First-principles data

crystal & symmetry & case & functional & volume [Å³/atom] & measured \\
\hline
PICl6 & P-421m & - & r2SCAN+D4 & 31 & - \\
AgAu3Se2 & No. 166 & - & r2SCAN+rVV10 & 24 & - \\
LiRh2Al & No. 225 & - & r2SCAN meta-GGA & 13 & - \\
AgPbCl3 & No. 161 & - & r2SCAN+rVV10 & 27 & - \\
Pb4OSe3 & No. 59 & - & r2SCAN+rVV10 & 27 & - \\
TiGa3 & I4/mmm & - & r2SCAN meta-GGA & 15 & - \\
Ba3PI3 & No. 160 & - & r2SCAN+rVV10 & 45 & - \\
Co8Be3B6 & Cmmm & no spin & r2SCAN meta-GGA & 8 & - \\
Ba4Zn(PO4)3 & No. 164 & - & r2SCAN meta-GGA & 15 & - \\
Y5Ir2Bi & I4/mcm & - & r2SCAN meta-GGA & 26 & - \\
BeP2O6 & P21/c & - & r2SCAN+rVV10 & 15 & BeP2O6 (C2221): volume = 12.13 Å³/atom (diffraction) \\
PNCl2 & Cmc21 & - & r2SCAN+rVV10 & 23 & PNCl2 (Pnma): volume = 23.65 Å³/atom (diffraction) \\
SrSnN2 & No. 166 & - & r2SCAN meta-GGA & 14 & - \\
TiV3Mn4As4 & No. 215 & - & DFT (PBE) & 15 & - \\
stibiocolumbite (NbSbO4) & - & - & r2SCAN meta-GGA & 14 & volume = 13.47 Å³/atom (diffraction) \\
RbB3O5 & I-4 & - & r2SCAN meta-GGA & 12 & RbB3O5 (P212121): volume = 12.75 Å³/atom (diffraction) \\